{"compound": "C14H16Cl2N2O6", "space_group": "P-1, no. 2", "system": "biaxial ε∥ = -1.2%, (100) plane", "method": "r2SCAN+D3(BJ)", "mean atomic volume [Å³ per atom]": 9.3, "observed": "unstrained C14H16Cl2N2O6 (P-1): volume = 9.91 Å³/atom (180 K, diffraction)"}
{"compound": "Mn3Co2IrSi6", "space_group": "C2/m, no. 12", "method": "r2SCAN-L", "mean atomic volume [Å³ per atom]": 11.1}
{"compound": "Mg2Zn3Te2O3", "space_group": "P1, no. 1", "method": "MACE-MPA-0 (machine-learned potential)", "mean atomic volume [Å³ per atom]": 17.9}
{"compound": "LuGaO3", "space_group": "Pm-3m, no. 221", "method": "BEEF-vdW", "mean atomic volume [Å³ per atom]": 11.3}
{"compound": "CsNaOsO4", "space_group": "I-4, no. 82", "system": "uniaxial strain ∥ [001]: -1%", "method": "GGA-PBEsol", "mean atomic volume [Å³ per atom]": 22.9}
{"compound": "Ta5Ni", "space_group": "C2/m", "method": "EAM (force field)", "mean atomic volume [Å³ per atom]": 16.7}
{"compound": "Ga2Al4P5As", "space_group": "Cm", "system": "+2% biaxial strain in the (001) plane", "method": "GFN1-xTB (tight binding)", "mean atomic volume [Å³ per atom]": 22.3}
{"compound": "MgSiO3 post-perovskite", "system": "biaxial ε∥ = -2%, (001) plane", "method": "rigid-ion Morse (force field)", "mean atomic volume [Å³ per atom]": 8.5, "observed": "unstrained MgSiO3 (Pbca): volume = 10.41 Å³/atom (diffraction)"}
{"compound": "InGa7Te2Se6", "space_group": "P3m1, no. 156", "method": "r2SCAN+D3(BJ)", "mean atomic volume [Å³ per atom]": 26.5}
{"compound": "Al2S2Se", "space_group": "I41md, no. 109", "method": "PET-OMat-S (machine-learned potential)", "mean atomic volume [Å³ per atom]": 25.1}
{"compound": "YRh6Ge4", "space_group": "P-6m2, no. 187", "method": "GGA-PBEsol", "mean atomic volume [Å³ per atom]": 15.2}
{"compound": "GaSe", "space_group": "F-43m, no. 216", "method": "PBEsol+D3(BJ)", "mean atomic volume [Å³ per atom]": 27.0, "observed": "GaSe (P63/mmc): volume = 24.13 Å³/atom (diffraction)"}
{"compound": "Na5HF4", "space_group": "C2/m, no. 12", "system": "biaxial ε∥ = +1%, (010) plane", "method": "GGA-PBEsol", "mean atomic volume [Å³ per atom]": 12.8}
{"compound": "PdAuIn", "space_group": "I4mm", "method": "PET-OMAD-S (machine-learned potential)", "mean atomic volume [Å³ per atom]": 17.2}
{"compound": "Al6P4SbAs", "space_group": "C222, no. 21", "method": "PET-OMAD-S (machine-learned potential)", "mean atomic volume [Å³ per atom]": 22.1}
{"compound": "MgAg4Sn", "space_group": "F-43m, no. 216", "method": "GGA-PBEsol", "mean atomic volume [Å³ per atom]": 19.0}
{"compound": "MgIrRhAl", "space_group": "F-43m, no. 216", "method": "optB88-vdW", "mean atomic volume [Å³ per atom]": 14.3}
{"compound": "Mg4Sn3", "space_group": "Immm", "system": "at 1.5 GPa", "method": "DFT-LDA", "mean atomic volume [Å³ per atom]": 22.2}
{"compound": "ScP", "space_group": "P-6m2", "system": "+1.5% uniaxial strain along [11-20]", "method": "GGA-PBEsol", "mean atomic volume [Å³ per atom]": 19.1, "observed": "unstrained ScP (Fm-3m): volume = 18.74 Å³/atom (diffraction)"}
{"compound": "NiPd", "space_group": "Pmma, no. 51", "system": "under 9 GPa pressure", "method": "GGA-PBEsol", "mean atomic volume [Å³ per atom]": 12.1}
{"compound": "V2Cu", "space_group": "Fmmm, no. 69", "method": "r²SCAN", "mean atomic volume [Å³ per atom]": 12.7}
{"compound": "La2PdZnO6", "space_group": "R-3, no. 148", "method": "HSE", "mean atomic volume [Å³ per atom]": 12.3}
{"compound": "Ta3SBr7", "space_group": "Cm, no. 8", "system": "uniaxial strain ∥ [010]: +1.5%", "method": "rev-vdW-DF2", "mean atomic volume [Å³ per atom]": 25.2}
{"compound": "InGa3N3As", "space_group": "R3m", "method": "GFN1-xTB (tight binding)", "remark": "doubtful: it relaxed to a cell whose proportions differ from the given one's by over 8%", "mean atomic volume [Å³ per atom]": 15.3}
{"compound": "RaAgSCl", "space_group": "P4/nmm, no. 129", "method": "r²SCAN", "mean atomic volume [Å³ per atom]": 26.8}
{"compound": "Cs4RbKSb2", "space_group": "P-62m, no. 189", "method": "HSE", "mean atomic volume [Å³ per atom]": 52.6}
{"compound": "TiNbMn4", "space_group": "F-43m, no. 216", "method": "GGA-PBEsol", "mean atomic volume [Å³ per atom]": 12.5}
{"compound": "CaAuGa6", "space_group": "P4/mmm, no. 123", "system": "under 5 GPa pressure", "method": "BEEF-vdW", "mean atomic volume [Å³ per atom]": 19.3}
{"compound": "V6MoFe", "space_group": "Cmmm", "method": "r²SCAN", "mean atomic volume [Å³ per atom]": 13.0}
{"compound": "MAX-phase Zr2InN", "system": "uniaxial strain ∥ [0001]: -0.5%", "method": "HSE", "mean atomic volume [Å³ per atom]": 17.3}
{"compound": "Pb2Sn6Se7S", "space_group": "Cm, no. 8", "system": "biaxial ε∥ = +1%, (010) plane", "method": "rev-vdW-DF2", "mean atomic volume [Å³ per atom]": 27.5}
{"compound": "In3Al2BP6", "space_group": "P3m1, no. 156", "system": "under 1.5 GPa pressure", "method": "MACE-MPA-0 (machine-learned potential)", "mean atomic volume [Å³ per atom]": 21.7}